Calculated properties

Experiment gives Ni3In (P63/mmc) a formation enthalpy of -46.93 kJ/mol (298.15 K, experimental value quoted from Schmid). According to TPSS, Cu3Au-type Ni3In (spins ferromagnetic) (remark: doubtful: it includes the strain energy of another functional's geometry) has a formation energy from the elements of -0.06 eV atom⁻¹. At the TM level, Zr8C4N (P-4m2, no. 115) (remark: doubtful: it includes the strain energy of another functional's geometry) shows a formation energy from the elements of -0.91 eV atom⁻¹. At the r2SCAN meta-GGA level, PbTa6C3Ge4 (R3m, no. 160) shows a formation energy from the elements of 0.49 eV atom⁻¹. At the GGA-PBEsol level, Ru3B2 (Imma, no. 74) shows a formation energy from the elements of -0.05 eV atom⁻¹. At the GGA-PBEsol level, LaP2 (Fm-3m) shows a formation energy from the elements of -0.31 eV atom⁻¹. At the r2SCAN meta-GGA level, MgCd2Hg2Te5 (Imm2) shows a formation energy from the elements of -0.51 eV atom⁻¹. At the MACE-MPA-0 (machine-learned potential) level, In4S2SeTe3 (Imm2) shows a formation energy from the elements of -0.24 eV atom⁻¹. At the WC level, RhCo (Pm-3m, no. 221) (remark: doubtful: it includes the strain energy of another functional's geometry) shows a formation energy from the elements of 0.21 eV atom⁻¹. At the GGA-PBEsol level, Sr3LaSe4 (Cmmm, no. 65) shows a formation energy from the elements of -2.03 eV atom⁻¹. At the r²SCAN+rVV10 level, MgCeNi2P2 (P-3m1) shows a formation energy from the elements of -0.97 eV atom⁻¹. At the WC level, BaCo2Si (Pmmn, no. 59) (remark: doubtful: it includes the strain energy of another functional's geometry) shows a formation energy from the elements of -0.23 eV atom⁻¹. According to GGA-PBEsol, La4SnPbGe4 (P4/m, no. 83) has a formation energy from the elements of -0.82 eV atom⁻¹. According to OFR2, TaCu (Pm-3m, no. 221) has a formation energy from the elements of 0.19 eV atom⁻¹. At the PET-OMat-S (machine-learned potential) level, CdGa2 (I4/mmm, no. 139) shows a formation energy from the elements of 0.04 eV atom⁻¹. According to DFT-LDA, TiNb3Ga4 (Pmm2) (remark: doubtful: it includes the strain energy of another functional's geometry) has a formation energy from the elements of -0.41 eV atom⁻¹. At the DFT-LDA level, Ge5STe4 (Imm2, no. 44) (remark: doubtful: it includes the strain energy of another functional's geometry) shows a formation energy from the elements of -0.15 eV atom⁻¹. According to r2SCAN meta-GGA, SrRuNi3O8 (R-3m, no. 166) has a formation energy from the elements of -1.41 eV atom⁻¹. According to rMS-RPBEl, V2Ir (I4/mmm) has a formation energy from the elements of -0.41 eV atom⁻¹. According to GGA-PBEsol, MgAg2SiTe3S (P1, no. 1) has a formation energy from the elements of -0.32 eV atom⁻¹. According to HSE06 hybrid DFT, Cs3MoO8 (I-42m, no. 121) (remark: doubtful: it includes the strain energy of another functional's geometry) has a formation energy from the elements of -1.19 eV atom⁻¹. According to SG4, Hf2GeAs3 (P-4m2, no. 115) has a formation energy from the elements of -0.82 eV atom⁻¹. At the HSE06 hybrid DFT level, Sr5Bi2OSe (P4/mmm, no. 123) shows a formation energy from the elements of -1.71 eV atom⁻¹. At the MACE-MPA-0 (machine-learned potential) level, Ta2CrZn (P4/mmm, no. 123) shows a formation energy from the elements of 0.03 eV atom⁻¹. At the WC level, W3Cr3C2N4 (P3m1, no. 156) (remark: doubtful: it includes the strain energy of another functional's geometry) shows a formation energy from the elements of -0.09 eV atom⁻¹.